DFT results

| Crystal | Space group | System | measured | Method | Remark | Result |
|---|---|---|---|---|---|---|
| TiSnS4 | P3m1, no. 156 | at 1.5 GPa | - | PBE+rVV10L | - | calculated electronic band gap 0.20 eV |
| TiSi6C7 | R3m, no. 160 | biaxially strained by -0.75% in the (0001) plane | - | GGA-PBEsol | - | reciprocal of the direction-averaged inverse hole effective mass 0.818 m_e; energy relative to the unstrained structure 2.089 meV atom⁻¹; average of the two in-plane principal stresses (tension taken as positive) -4.148 GPa |
| Hf2Ag | I4/mmm, no. 139 | biaxially strained by +1.5% in the (001) plane | - | GGA-PBEsol | - | (001) out-of-plane strain -1.951 % |
| beta-Si3N4 | P63/m | started as P63/m | highest zone-centre phonon 1047 cm⁻¹ (Raman) | GGA-PBE | without LO-TO splitting | highest-frequency Γ mode without LO–TO splitting 1027 cm^-1 |